Simulation summary

We ran AM05 on a (101) slab of AuLaO (P4/nmm, No. 129) (10.6-Å-thick slab) (remark: doubtful: it includes the strain energy of another functional's geometry) and found that its γ$_{surf}$ is 0.70 J m⁻².
We ran r2SCAN meta-GGA on a (100) slab of SnPb$_{4}$Se$_{5}$ (C2/m, No. 12) (12.4-Å-thick slab) and found that its electron affinity (EA) is 3.69 eV.
We ran AM05 on neutral As on the Ti site (As$_\text{Ti}$) (5-fold site) in Ti$_{3}$ScAs$_{2}$ (I4mm, No. 107) (30 atoms per supercell) and found that its density of states within about 0.4 eV of the Fermi energy is 0.853 states/eV per atom.
When a (001) slab of Ga$_{2}$InPd$_{8}$ (Immm, No. 71) (12.1-Å-thick slab) is calculated with HSE06 hybrid DFT, the theoretical E$_{gap}$ is 0.00 eV.
We ran vdW-DF-cx on a (101) slab of Ga$_{2}$CuTe$_{4}$ (I-42m, No. 121) (10.3-Å-thick slab) and found that its density of states within about 0.2 eV of the Fermi energy is 0.662 states/eV per atom.
In the lab, undoped Cr2FeO4 (Fddd) shows a band gap of 2.5 eV (single crystal, 10 K, optical conductivity onset from reflectivity). When neutral Cr on the Fe site (Cr$_\text{Fe}$) in xieite (Cr$_{2}$FeO$_{4}$) (42 atoms per supercell) is calculated with r2SCAN meta-GGA, the theoretical widest DOS gap near the Fermi level E$_{F}$ is 0.613 eV.
When a (11-20) slab of Zn$_{3}$CdSe$_{2}$Te$_{2}$ (P3m1, No. 156) (10.5-Å-thick slab) is calculated with DFT-LDA, the electron affinity (EA) is 4.13 eV.
When SnPb$_{2}$TeSe$_{2}$ (Cm, No. 8) is calculated with PET-OMAD-S (machine-learned potential), the enthalpy of formation is -0.44 eV per atom.